Calculated properties

- lead selenide, atomically thin sheet, two layers, turned 180°, Pb over Pb: rVV10 (remark: doubtful) E<sub>vac</sub> − E<sub>CBM</sub> 5.80 eV
- trigonal VSnSe<sub>4</sub> (P-3m1): RPBE electronic density of states near the Fermi level (within about 0.4 eV) 0.488 states/eV per atom, spin polarisation in the vicinity of the Fermi level 68.82 %, highest spin moment of any atom 1.294 μ_B
- hexagonal ordered Hf<sub>0.5</sub>Zr<sub>0.5</sub>N (P-6m2): DFT-PBE theoretical energy band gap 0.00 eV
- Sc (Fm-3m): DFT-r2SCAN theoretical density 2.972 g cm⁻³, mean nearest-neighbour distance 3.287 Å, cell parameter a 4.649 Å, average bond length from Sc to its 12 closest atoms 3.287 Å; vs experimental value: a = 4.541 Å (diffraction); Sc (α, P63/mmc): density 2.99 g/cm³ (293 K)
- cubic potassium hexachlorotellurate (Fm-3m): PET-OMat-S (machine-learned potential) mean atomic volume 31.1 Å³ per atom; vs experimental value: volume 28.96 Å³/atom (diffraction)
- molybdenum ditelluride, atomically thin sheet: DFT (LDA) E<sub>vac</sub> − E<sub>CBM</sub> 3.88 eV
- trigonal ordered Cd<sub>0.5</sub>Zn<sub>0.5</sub>O (P3m1): DFT-PBE (remark: doubtful: so small a gap may close between the k-points) theoretical energy band gap 0.03 eV
- monoclinic ordered Sn<sub>0.5</sub>Ge<sub>0.5</sub>S<sub>0.25</sub>Se<sub>0.5</sub>Te<sub>0.25</sub> (Pm), 4 + 4 superlattice: DFT (LDA) ΔE<sub>f</sub> -0.29 eV per atom